| Formula | Space group | Case | Method | Remark | Result | measured |
|---|---|---|---|---|---|---|
| Mg3Sn5O8 | Pm | neutral vacant oxygen site (site 4 of 8), relative to the pure elements, supercell of 32 atoms | r²SCAN+rVV10 | - | E_f 4.55 eV | - |
| Pd3In2As | Cmc21 | (100) surface, 17.4 Å film | PBEsol | doubtful: the cells may differ in a second way, such as a distortion that only some of them made, so their differences needn't come from the stated change | average DOS within approximately ±0.2 eV of the Fermi level 0.423 states/eV per atom | - |
| HfSeTe | Cm | atomically thin sheet, 1-layer slab | PET-OMAD-S (machine-learned potential) | doubtful: it includes the strain energy of another functional's geometry | formation energy from the elements -1.05 eV per atom | - |
| Ta3Mo | Immm | neutral vacant tantalum site (site 1 of 2), supercell of 36 atoms, under tantalum-rich conditions | HSE06 | doubtful: it includes the strain energy of another functional's geometry | E_f 4.98 eV | - |
| MgAuZn2 | I-4m2 | (1 0 0) facet, 6.1 Å thick film | r2SCAN | doubtful | average DOS within approximately ±0.2 eV of the Fermi level 0.379 states/eV per atom | - |
| ordered In0.2Ga0.6Al0.2Sb | Cm | (0 1 0) facet, 4.4 Å thick film | GAM | doubtful: it includes the strain energy of another functional's geometry | surface energy γ 0.28 J m-2 | - |
| CsLuTe2 | R-3m | (11-20) facet, 8.8 Å thick film | EV93 | - | electron affinity 1.87 eV | - |
| Hf2InN | R3m | (11-20) facet, 6.4 Å thick film | r2SCAN | - | average DOS within approximately ±0.2 eV of the Fermi level 0.483 states/eV per atom | - |
| YNbSi | P4/nmm | (1 0 0) facet, 13.9 Å thick film | PBEsol | - | average DOS within approximately ±0.2 eV of the Fermi level 1.058 states/eV per atom | - |
| Mn23C6 | Fm-3m | Cd substituting for Mn (3-fold site), 1 in 23 | PBEsol | doubtful | lattice parameter a 10.36 Å; mean dopant-site bond length (CN = 3) 2.317 Å; change in cell volume per atom 3.311 % | - |
| Ca5ZnO6 | C2/m | gallium substitutional on zinc, 1 out of 4 | r²SCAN+D3(BJ) | - | energy of substitution 1.27 eV | - |
| CdAs2 (cadmium diarsenide) | Pna2_1 | - | PBEsol | - | formation energy from the elements -0.02 eV per atom | CdAs2 (I4122): formation enthalpy = -4.2 kcal/mol (298 K) |
| BaVNiAs2 | I-4m2 | (1 0 0) facet, 4.0 Å thick film | PBEsol | - | electron affinity 4.00 eV | - |
| PbSn2Se2Te | P3m1 | (11-20) facet, 4.3 Å thick film | r2SCAN | - | ionization energy 4.86 eV | - |
| vacancy-ordered double perovskite Rb2PdBr6 | Fm-3m | - | PBEsol | - | volume 30.5 Å³/atom | volume = 27.94 Å³/atom (diffraction) |
| Ge4N4SO | Cm | - | PBEsol | - | average electron effective mass 0.28 m_0 | - |
| Ba4Ir2O9 | P-3m1 | Br substituting for O (5-fold site), 1 in 18 | PBEsol | - | average DOS within approximately ±0.4 eV of the Fermi level 0.480 states/eV per atom; degree of spin polarisation around EF -15.15 %; total spin magnetic moment of the cell 6.39 μB; maximum spin magnetic moment on a single atom 0.802 μB | - |
| Heusler TiCo2Al | Fm-3m | rhodium substitutional on cobalt, 1 out of 16 | r²SCAN+rVV10 | doubtful: the average over energy may be far from the value at the Fermi level itself, and can even change the other way | degree of spin polarisation around EF 84.91 % | - |
| Au6AgIn2 | P42/mnm | (100) surface, 13.3 Å film | PBEsol | - | work function 4.58 eV | - |
| Ti3InAl2 | P4/mmm | - | r2SCAN | - | formation energy from the elements -0.39 eV per atom | - |
| KLi2AsBr6 | R-3 | (11-20) surface, 13.4 Å film | HSE06 | - | calculated VBM–CBM gap 3.62 eV | - |
| Ag4Cu3 | C2/m | (001) surface, 7.5 Å film | HSE06 | doubtful | average DOS within approximately ±0.2 eV of the Fermi level 0.215 states/eV per atom | - |
| ordered In2Si0.25Ge0.75O | C2 | - | PBEsol | doubtful: the average over energy may be far from the value at the Fermi level itself, and can even change the other way | average DOS within approximately ±0.4 eV of the Fermi level 0.146 states/eV per atom | - |
| PtSi2 | Pnnm | Ir substituting for Pt, 1 in 8 | r²SCAN+rVV10+SOC | - | energy of substitution 0.02 eV | - |
| Ag5F6 | C2/m | (010) surface, 9.7 Å film | HISS | - | average DOS within approximately ±0.2 eV of the Fermi level 0.335 states/eV per atom | - |
| Y4ZnGa3 | Imm2 | (0 1 0) facet, 6.4 Å thick film | HSE06 | - | average DOS within approximately ±0.2 eV of the Fermi level 0.837 states/eV per atom | - |
| Au2Ag2SnBi | I4mm | - | PBEsol | - | volume 20.6 Å³/atom | - |
| A15 Nb3Sn | Pm-3n | Mg substituting for Nb, 1 in 24 | r2SCAN | - | lattice parameter a 5.310 Å; mean dopant-site bond length (CN = 14) 3.130 Å; change in cell volume per atom 0.343 % | - |
| TiV2C2 | Immm | (0 1 0) facet, 4.0 Å thick film | HSE06 | - | work function 3.91 eV | - |
| CaLa3Fe4O12 | Pm | neutral lanthanum on the iron site (site 2 of 2), relative to the pure elements, supercell of 40 atoms | r2SCAN | doubtful: two programs disagree under PBEsol | E_f -1.49 eV | - |
| WMo3S3Se5 | P1 | neutral Se vacancy (site 1 of 5), 24-atom cell, from the pure elements | r²SCAN+D3(BJ) | - | E_f 3.16 eV | - |
| Sc2IrCu | P4/mmm | neutral Ir vacancy, 32-atom cell | PBEsol | - | average DOS within approximately ±0.4 eV of the Fermi level 0.661 states/eV per atom | - |